Simulation summary

GaInMgS<sub>4</sub> in No. 82
functional: r2SCAN
calculated E<sub>g</sub> (direct): 2.79 eV

K<sub>3</sub>SiTe<sub>3</sub> in No. 12
functional: r2SCAN
mass per unit volume: 3.32 g cm⁻³
energy above the lowest-energy combination of other phases: -83 meV/atom
cohesive energy E<sub>c</sub>: 2.99 eV atom⁻¹
experiment: density 3.37 g/cm³ (monoclinic, calculated from X-ray cell)

wurtzite MgS in P63mc
functional: r2SCAN
mass per unit volume: 2.06 g cm⁻³
cohesive energy E<sub>c</sub>: 3.99 eV atom⁻¹
experiment: MgS (Fm-3m): cohesive energy 4.04 eV per atom (with the zero-point energy taken out); MgS (cubic, Fm-3m): density 2.68 g/cm³ (theoretical density)

W<sub>4</sub>LaO<sub>12</sub> in No. 229
functional: r²SCAN+U
E<sub>f</sub>: -2.42 eV atom⁻¹